DFT results

With DFT (r2SCAN), we obtain for WO3 (space group R3c) a total magnetic moment per atom of 0.00 μ_B/atom. Calculations on TaTlO₄ (space group P2/c, no. 13) with hybrid DFT (HSE06) yield a total magnetic moment per atom of 0.00 μ_B/atom. Calculations on Zn₄Co₁₀MgSi₅ (space group I4/m, no. 87) with DFT (r2SCAN) yield a shear modulus μ of 103 GPa and an E-modulus of 265 GPa. With DFT (r2SCAN), we obtain for Ni₈Sc₃Si₄ (space group Fm3̄m, no. 225) an enthalpy of formation of -0.72 eV atom⁻¹. Calculations on Be on Al's site in chalcopyrite AgAlSe2 (space group I-42d) with r2SCAN, against HSE06's band edges yield a deepest defect level measured from the nearest band edge of 0.40 eV and an acceptor charge transition level referenced to the VBM of 0.40 eV. Calculations on cubic cadmium peroxide (space group Pa3̄, no. 205) with hybrid DFT (HSE06) yield an atomic volume of 12.5 Å³ per atom. Calculations on CaTa2O4 (space group Pmm2) with DFT (r2SCAN) yield an atomic volume of 12.5 Å³ per atom. Calculations on Zn₂Li₅N₃ (space group R3m, no. 160) with hybrid DFT (HSE06) yield a calculated energy gap of 1.71 eV. Calculations on Pt₂GeAsSe₂ (space group P2₁, no. 4) with DFT (r2SCAN) yield a total magnetic moment per atom of 0.00 μ_B/atom. Calculations on Y11W12SbO48 (space group P1) with r2SCAN+U yield an enthalpy of formation of -2.81 eV atom⁻¹. Calculations on Pd₄Rh₂Co₃ (space group I4/mmm, no. 139) with DFT (r2SCAN) yield a mass density of 10.99 g/cm3, an energy relative to competing phases of 19 meV atom⁻¹, an E_coh of 4.61 eV atom⁻¹ and a density of states at the Fermi level of 0.75 per eV per atom. Calculations on BaGe4O9 (space group Pca21) with DFT (r2SCAN) yield a mass density of 5.07 g/cm3, an energy relative to competing phases of 10 meV atom⁻¹ and an E_coh of 5.17 eV atom⁻¹. When BaGe4O9 (hexagonal) is measured, the density is 5.09 g/cm³. With r2SCANh, we obtain for sulvanite Cu3VS4 (space group P-43m) a calculated lowest direct bandgap of 2.20 eV, a mass density of 3.91 g/cm3 and an energy relative to competing phases of -114 meV atom⁻¹. Experimentally, it has a density of 4 g/cm³ (sulvanite, specific gravity, natural mineral). With the study of doping limits (r2SCAN, against HSE06's band edges), we obtain for Sc₃YRb₄S₈ (space group R3̄m, no. 166) a p-type doping limit above the VBM of -0.04 eV and an E_CBM − E_pin for n-type doping of -0.45 eV. With DFT (r2SCAN), we obtain for the (101) Sc₇TiV₇O₃₂C surface (space group Fmm2, no. 42) a surface energy γ of 0.73 J m-2. With DFT (r2SCAN), we obtain for Ta₈SbSe (space group Pmm2, no. 25) a mass density of 14.69 g/cm3, an energy relative to competing phases of 177 meV atom⁻¹, an E_coh of 6.95 eV atom⁻¹ and a density of states at the Fermi level of 0.61 per eV per atom. Calculations on MnSe (space group P63mc) with r2SCAN+rVV10 yield a bulk modulus K of 54 GPa. With hybrid DFT (HSE06), we obtain for Bi₃Au₂La₅Sb₂ (space group I4/mmm, no. 139) a calculated energy gap of 0.00 eV. With DFT (r2SCAN), we obtain for V₃Rb₂O₈ (space group P4bm, no. 100) (remark: the magnetic order is undecided) a highest magnetic moment on any atom of 0.61 μB, a volume magnetization μ0M of 0.05 T and a ferromagnetic stabilization energy relative to the lowest competing magnetic order of 0.0 meV per magnetic atom. Calculations on the (100) Cd₄Hg₆AgGdTe₄Se₈ surface (space group P1, no. 1) with r2SCAN+rVV10 yield a surface energy γ of 0.26 J m-2. With DFT (r2SCAN), we obtain for HgNdAsO (space group P4/nmm, no. 129) (remark: 4f moments left out) a total magnetic moment per atom of 0.00 μ_B/atom. Calculations on LiBaSrBiSe (space group P63mc) with DFT (r2SCAN) yield a r2SCAN high-frequency relative permittivity of 7.11. Calculations on ordered Zr₀.₅Ti₀.₅O₂ (space group I4̄m2, no. 119) with hybrid DFT (HSE06) yield a calculated lowest direct bandgap of 4.08 eV. When Zr0.5Ti0.5O2 (alloy, Pbcn) is measured, the band gap is 3.65 eV (diffuse reflectance at room temperature). With DFT (r2SCAN), we obtain for a neutral indium monovacancy (V_{In}) in InRhZr₂Sc₂ (space group P4/mmm, no. 123) (In-rich conditions) a formation energy of 3.86 eV. With r2SCAN+rVV10, we obtain for In₂Hg₄Zr₂N (space group P3̄m1, no. 164) an enthalpy of formation of -0.52 eV atom⁻¹. With DFT (r2SCAN), we obtain for the (10-10) surface of TiMoC2 (space group P63/mmc) a work function Φ of 4.11 eV. Calculations on the (100) InTlCl₂ surface (space group P2₁3, no. 198) with DFT (r2SCAN) yield an ionization potential of 5.15 eV. Calculations on Zr2MnIr5B2 (space group P4/mbm) with DFT (r2SCAN) yield an enthalpy of formation of -0.80 eV atom⁻¹. With DFT (r2SCAN), we obtain for Al₂BeC₂ (space group I4̄, no. 82) a total magnetic moment per atom of 0.00 μ_B/atom. Calculations on Al₄In₄NiMgF₃₀ (space group P1̄, no. 2) (non-spin-polarized) with r2SCAN+rVV10 yield a mass density of 4.27 g/cm3 and an E_coh of 4.67 eV atom⁻¹. With r2SCAN+rVV10, we obtain for ζ-niobium(V) oxide a calculated energy gap of 3.09 eV. Experimentally, Nb2O5 (amorphous) has a band gap of 3.4 eV. With hybrid DFT (HSE06), we obtain for ScSr₂AsO₆ (space group Fm3̄m, no. 225) a calculated lowest direct bandgap of 5.30 eV and a calculated Eg (with SOC) of 5.22 eV.